Computed values

Calculations on BiSbSe2Te (space group R3m) (-1.2% biaxial strain in the (0001) plane) with B3LYP yield a computed smallest direct gap of 1.031 eV. In the lab, unstrained BiSbSe2Te (alloy, R-3m) shows a band gap of 0.16 eV (300 K, onset of infrared transmittance).